Simulation summary

rSCAN predicts that tetragonal MnAlGe [I4mm, #107] has a calculated band gap of 0.69 eV. Measurements on MnAlGe (P4/nmm) find a band gap of 0 eV (metallic, no gap). HSE06 gives monoclinic Mg2MnCl6 [C2/m, #12] (antiferromagnetic order between adjacent (001) planes) a calculated band gap of 4.91 eV. GW (G0W0 from r2SCAN) gives a 2D sheet of Mo2S2SeTe a calculated band gap of 2.22 eV. HSE06 predicts that orthorhombic TiCo6Al5 [Cmmm, #65] has a calculated band gap of 0.00 eV. evGW@r2SCAN gives monoclinic Ga2SeS [Cm, #8] (uniaxial strain ∥ [100]: -1%) (remark: doubtful: the step to a band edge, which was taken from another method's bands, may not hold here) a calculated band gap of 2.56 eV. PBEsol predicts that orthorhombic LuF3 [Pmmn, #59] has a calculated band gap of 6.18 eV. HSE06@PBE predicts that orthorhombic KCNTe [Pbcm, #57] has a calculated band gap of 3.61 eV. HSE06 predicts that tetragonal Co2ZrSi2 [I4/mmm, #139] ((100)-plane biaxial strain: +1.5%) has a calculated band gap of 0.00 eV.